Computed values

formula & space group & system & theory & remark & result & expt. \\
\hline
GeSn$_{4}$C & P3m1 & - & r2SCAN meta-GGA & - & density of states within about 0.2 eV of the Fermi energy 0.308 states/eV per atom & - \\
In$_{2}$AlN$_{3}$ & I$\bar{4}$m2 & with the lattice vectors of Ga$_{2}$AlN$_{3}$ & GGA-PBE & - & calculated E$_{g}$ 1.17 eV & - \\
Ta$_{2}$WS$_{6}$ & Cm & (001) in-plane biaxial strain of +2% & r²SCAN+rVV10 & - & calculated E$_{g}$ 0.00 eV & - \\
Au$_{3}$Ga & Pm$\bar{3}$m & - & DFT-LDA & - & atomic volume 16.5 Å3/atom & - \\
BaW6O18 & P6mm & -1.5% biaxial strain in the (0001) plane & GGA-PBEsol & - & calculated E$_{g}$ 0.00 eV & - \\
InScO$_{3}$ & P3m1 & - & GW (G0W0 from PBE) & - & calculated E$_{g}$ 3.37 eV & - \\
ordered Mg$_{0.75}$Zn$_{0.25}$O & Pm$\bar{3}$m & P = 5 GPa & r2SCAN meta-GGA & - & atomic volume 9.2 Å3/atom & - \\
Ag2Cu3NiSn2 & Pm & - & GGA-PBEsol & - & lattice parameter along the a axis 5.048 Å; lattice constant b 4.359 Å; unit-cell parameter c 5.486 Å; density ρ 9.664 g cm⁻³; average nearest-neighbour interatomic distance 2.637 Å; lattice angle β of the conventional cell 90.57 ° & - \\
aluminium sulphide (Al$_{2}$S$_{3}$) & Cc & with the lattice vectors of Ga$_{2}$S$_{3}$ & r2SCAN meta-GGA & - & calculated lowest direct band-gap energy E$_{dir}$ 3.532 eV & unstrained Al2S3 (P61): band gap 4.1 eV \\
Sc$_{3}$InAl$_{2}$N$_{6}$ & P4mm & (001) in-plane biaxial strain of -0.8% & PBE0 & - & calculated E$_{g}$ 2.16 eV & - \\
BaSrNb2O6 & P4/mmm & - & TPSS & - & calculated E$_{g}$ 0.00 eV & - \\
RuCoMnNi & Pmmm & - & MACE-MPA-0 (machine-learned potential) & - & atomic volume 12.1 Å3/atom & - \\
Ca2NI & R-3m & -2% uniaxial strain along [11-20] & PBEsol+D3(BJ) & - & atomic volume 21.0 Å3/atom & - \\
rock-salt zinc(II) oxide & Fm$\bar{3}$m & - & GGA-PBE & - & ΔE$_{f}$ -1.29 eV/atom & ZnO (zincite, P63mc): formation enthalpy -348 kJ/mol (298 K) \\
ordered Ba$_{0.5}$Ca$_{0.5}$F$_{2}$ & R$\bar{3}$m & (0001) in-plane biaxial strain of +2% & GGA-PBE & - & lattice parameter along the a axis 4.295 Å; unit-cell parameter c 39.97 Å; density ρ 3.953 g cm⁻³; average nearest-neighbour interatomic distance 2.457 Å; minimum first-shell coordination distance d$_{min}$ of F 2.263 Å; longest F–X distance (X = first-shell neighbor) 3.170 Å & - \\
PdCoB$_{2}$ & P2$_{1}$/m & - & PET-OMat-S (machine-learned potential) & - & lowest zone-center optical phonon frequency (negative if imaginary) 107.3 cm^-1 & - \\
Ti$_{2}$Nb$_{3}$VN$_{6}$ & Cm & - & WC & - & density of states within about 0.4 eV of the Fermi energy 0.464 states/eV per atom; spin polarization ratio near the Fermi energy 1.37 %; maximum atom-resolved spin moment 0.467 Bohr magnetons & - \\
zirconium oxide sulfide (ZrOS) & P2$_{1}$3 & - & GGA-PBEsol & doubtful & average nearest-neighbour interatomic distance 2.237 Å; lattice parameter along the a axis 5.668 Å; average distance from the Zr site to its 3 nearest neighbors 2.068 Å & a = 5.696 Å (diffraction) \\
B$_{3}$AsSb$_{2}$ & P3m1 & - & GGA-PBEsol & - & elastic tensor component C$_{33}$ 300.6 GPa; elastic tensor component C$_{44}$ 79.81 GPa; isotropic Poisson ratio (VRH) 0.168; estimated Vickers hardness (empirical correlation) 14.69 GPa; polycrystalline longitudinal sound velocity 6.412 km s⁻¹; transverse sound velocity v$_{t}$ of the polycrystalline aggregate 4.049 km s⁻¹ & - \\
ordered MnSe$_{0.5}$Te$_{0.5}$ & R3m & spin polarization neglected & GGA-PBE & doubtful & density of states within about 0.4 eV of the Fermi energy 1.585 states/eV per atom & - \\
Co2Ni2GeSi3 & Pm & - & PET-OMat-S (machine-learned potential) & without LO-TO splitting & top zone-centre optical mode 405 cm^-1 & - \\
Li$_{2}$PbGeS$_{4}$ & I$\bar{4}$ & (001) in-plane biaxial strain of -1% & HSE06 hybrid DFT & - & calculated lowest direct band-gap energy E$_{dir}$ 2.580 eV & - \\
Cs$_{2}$SnGeI$_{6}$ & P4/m & ε_[100] = -3%, uniaxial & PET-OMAD-S (machine-learned potential) & - & atomic volume 41.9 Å3/atom & - \\
Al4AsP3 & P-43m & +1.5% biaxial strain in the (111) plane, other dimensions held & PBE0 & - & calculated lowest direct band-gap energy E$_{dir}$ 2.652 eV & - \\